According to HSE03, Ti-site vanadium in LiSrTiH6 (F-43m) (on 1 of 4 sublattice sites) (remark: doubtful) has a calculated widest band gap in the vicinity of the Fermi level of 1.076 eV.

According to DFT (PBE), H4PF (P6_3mc) has a calculated widest band gap in the vicinity of the Fermi level of 6.490 eV and a calculated energy separation between the highest filled and lowest empty states of 6.490 eV.

At the DFT (PBE) level, alpha-PbF2 (Pnma) shows a calculated widest band gap in the vicinity of the Fermi level of 4.319 eV and a calculated energy separation between the highest filled and lowest empty states of 4.319 eV. In experiments on PbF2 (Fm-3m), the band gap is 5.84 eV (298 K, reflectance).

At the HSE06 hybrid DFT level, C substituting for N (site 3 of 3) in Y2ScIn3N6 (C2) (16.7% C) shows a calculated widest band gap in the vicinity of the Fermi level of 0.860 eV, a calculated energy separation between the highest filled and lowest empty states of 0.373 eV, a total spin moment ms of the cell of 1 μ_B and a largest local magnetic moment (spin contribution) of 0.363 μ_B.